Computed values

Task: estimate the MACE-MPA-0 (machine-learned potential) result for Hf₃NbO₈ (#115) (remark: without LO-TO splitting).
Answer: highest-frequency Γ mode without LO–TO splitting 682 1/cm

Q: What does PET-OMat-S (machine-learned potential) give for N₆NbTa₃V₂ (#150) (+1.6% biaxial strain in the (0001) plane)?
A: The atomic volume is 11 A^3/atom.

Experimentally, Si (diamond, Fd-3m) has a smallest direct gap of 3.4 eV (approximate).
Q: What does GW (G0W0 from PBE) give for hexagonal diamond elemental silicon (#194)?
A: The calculated lowest direct band-gap energy E_dir is 1.584 eV.

Q: What does PBEsol give for CdMg₂S₅Zn₂ (#44)?
A: The directional harmonic mean hole mass ⟨1/m_h*⟩⁻¹ is 0.578 m_e, the arithmetic mean of the Voigt and Reuss shear moduli is 22.84 GPa, the Young's modulus E in the Hill approximation is 61.44 GPa, the VRH Poisson's ratio is 0.345 and the polycrystalline longitudinal elastic wave velocity v_l is 5.261 km/s.

Q: What does PET-OMat-S+D3(BJ) (machine-learned potential) give for Ge₅N₈Zr (#166)?
A: The bulk modulus is 201 GPa.

Q: What does SevenNet-l3i5 (machine-learned potential) give for Au₂BrCl (#156) (remark: doubtful: it relaxed to a cell whose proportions differ from the given one's by over 8%)?
A: The atomic volume is 28 A^3/atom.

Experimentally, CdF2 (Fm-3m) has a shear modulus of 33 GPa, a C11 of 186 GPa (fluorite, single crystal, 300 K, ultrasonic), a C12 of 67 GPa (cubic) and a C44 of 21.8 GPa (cubic).
Task: estimate the LDA result for fluorite cadmium difluoride (#225).
Answer: arithmetic mean of the Voigt and Reuss shear moduli 36.13 GPa, Young's modulus E in the Hill approximation 99.21 GPa, elastic constant C11 211.1 GPa, elastic constant C12 89.84 GPa and elastic constant C44 25.20 GPa

Task: estimate the vdW-DF-C09 result for AlBN2 (P-6m2) (remark: doubtful: it relaxed to a cell whose proportions differ from the given one's by over 8%).
Answer: E_f -0.7 eV/atom

Task: estimate the PBE0@PBE result for BiLi₂NbO₆ (#146) (-1% biaxial strain in the (0001) plane).
Answer: calculated energy band gap 3.7 eV

Q: What does PET-OMAD-S+D3(BJ) (machine-learned potential) give for MoS₆Se₂W₃ (#8) (+0.8% uniaxial strain along [001])?
A: The atomic volume is 17 A^3/atom.

Task: estimate the PBE result for CoNi₂PtSi₄ (#6) (+1% biaxial strain in the (010) plane).
Answer: DOS within ~0.4 eV of E_F 0.300 states/eV per atom, ΔE vs. the undeformed cell 1.231 meV per atom and mean in-plane normal stress in the tension-positive convention 1.679 GPa

Q: What does PBEsol give for EuPt₃ (#225)?
A: The avg. Fermi velocity v_F is 1.829 10⁵ m/s and the maximum local spin moment is 6.292 μB.

Task: estimate the HSE06@PBE result for a sheet of Sb2S3 (+1.6% uniaxial strain along a shortest lattice vector, other dimensions held).
Answer: calculated lowest direct band-gap energy E_dir 1.460 eV

Task: estimate the vdW-DF2 result for GeO₄Si (#65) (+1.6% biaxial strain in the (001) plane).
Answer: calculated lowest direct band-gap energy E_dir 1.444 eV

Q: What does PBEsol give for ScNbSi (Fmmm)?
A: The atomic volume is 17 A^3/atom.

When Co (Fm-3m) is measured, the volume is 11.17 Å³/atom (diffraction).
Q: What does PBE give for Co (Im-3m)?
A: The atomic volume is 11 A^3/atom.